First-principles data

With DFT-r2SCAN, we obtain for Mn2ZnGa (Fm-3m) a mean density of states in a window of roughly ±0.2 eV centred on E_F of 0.451 states/eV per atom, a ⟨v_F⟩ of 5.239 10⁵ m/s, a DOS spin polarization near E_F of -37.42 % and a maximum spin magnetic moment on a single atom of 3.728 μB.
Calculations on Pb substituting for Ge in GeF2 (P212121) (1 in 8) with rVV10 yield an energy of substitution of -0.9 eV.
Calculations on Rh(0001) surface (R-3m) (13.1 Å film) with rev-vdW-DF2 yield a mean density of states in a window of roughly ±0.2 eV centred on E_F of 1.707 states/eV per atom.
With HISS, we obtain for BiSb3Te6(010) surface (P2_1/m) (6.4 Å film) (remark: doubtful: it includes the strain energy of another functional's geometry) a surface energy γ of 0.3 J/m².
With DFT-PBEsol, we obtain for Ge_P (site 1 of 5) in Ta3Nb5P8 (P1) (1 in 16) an energy of substitution of 1.9 eV.
Calculations on ZrTiWSi2 (Cmmm) with DFT-r2SCAN yield a speed of sound (shear waves, polycrystal) of 3.853 km/s and a Debye temperature (elastic) of 505.6 K.
With DFT-r2SCAN, we obtain for Hf2FeCo3Ni3 (P1) an E_f of -0.3 eV/atom.
With DFT (LDA), we obtain for C_B in Ga2BAs2Sb (Cm) (1 in 5) (remark: doubtful: it includes the strain energy of another functional's geometry) an energy of substitution of 2.7 eV.
With rev-vdW-DF2, we obtain for Si_Ge in LaTaGe (P4/nmm) (1 in 8) a mean density of states in a window of roughly ±0.4 eV centred on E_F of 0.751 states/eV per atom.
With TM, we obtain for La2Sc3 (R-3m) a mean density of states in a window of roughly ±0.2 eV centred on E_F of 1.240 states/eV per atom.
Calculations on Mg_Zn in NiZnAs (F-43m) (1 in 8) with HSE03 yield a mean density of states in a window of roughly ±0.4 eV centred on E_F of 0.361 states/eV per atom.
Measurements on Sr2MnGe2O7 (P-421m) find a band gap of 3.5 eV (powder, diffuse reflectance) and an ordered moment of 3.99 μB (for Mn, 2.5 K, neutron powder diffraction). Calculations on melilite-type Sr2MnGe2O7 with DFT-HSE06 yield a calculated maximum gap around the Fermi energy of 3.164 eV, a calculated occupied-unoccupied gap of 3.164 eV and a maximum spin magnetic moment on a single atom of 4.245 μB.